DFT results

formula & symmetry & system & theory & result & expt. \\
\hline
tetragonal ScNi2Si2 & I4/mmm & (112)-oriented surface, spin-unpolarized & r²SCAN & E_surf 1.9 J/m2 & - \\
monoclinic Sr2Rh2Si & C2/c & - & r²SCAN & net magnetization 0.0 μB/atom & - \\
Pr3Re2N6 & I4/mmm & - & isotropic Eliashberg theory in r²SCAN & r2SCAN superconducting transition temperature from isotropic Eliashberg theory 14.4 K & - \\
tetragonal Tm5Co2Ag & I4/mcm & (001)-oriented surface & r²SCAN & work function φ 3.1 eV & - \\
orthorhombic InO(OH) & Pmn21 & - & the RPA on the volume (on r²SCAN's orbitals) & V0 (RPA) 10.03 Å³/atom & volume = 9.80 Å³/atom (diffraction) \\
monoclinic AgGaMo2O8 & C2/c & - & r²SCAN & atomic volume 12 Å³/atom & - \\
tetragonal TiPt8 & I4/mmm & - & r²SCAN & bulk modulus B 266 GPa & - \\
CoIr5 & Cmmm & - & r²SCAN & bulk modulus B 336 GPa & - \\
Cu2InBS4 & I-42m & - & AFQMC on cohesion (with the RPA's size correction) & atomisation energy per atom calculated with AFQMC 4.06 eV per atom; fraction of the cohesive energy due to electron correlation 45 % & - \\
realgar (As4S4) & - & (110)-oriented surface & r²SCAN+rVV10 & E_surf 0.2 J/m2 & - \\
tetragonal SrCaMnO4 & I4mm & - & r²SCAN & ΔEf -2.8 eV per atom & - \\
monoclinic Au6Ga5 & Cm & - & r²SCAN & net magnetization 0.0 μB/atom & - \\
C36 TiCo2 & P63/mmc & - & r²SCAN+DMFT at 600 K with a fixed double counting, paramagnetic & band gap of the paramagnetic state from DMFT 0.0 eV; DMFT mass enhancement 1/Z 1.37; γ_DMFT per f.u. 14.5 mJ/(mol K²); largest equal-time local moment along one axis in DMFT 1.60 μ_B; largest long-lived local moment of the paramagnet along a single axis from dynamical mean-field theory 0.22 μ_B & - \\
orthorhombic TiSn2O6 & Pbcn & spin-unpolarized & r²SCAN & atomic volume 11 Å³/atom & - \\
rhombohedral Bi2GeS4 & R-3m & - & rev-vdW-DF2 & computed VBM–CBM gap 0.7 eV & - \\
rhombohedral Zr3TiFe8 & R3m & (11-26)-oriented surface & r²SCAN & E_surf 2.4 J/m2 & - \\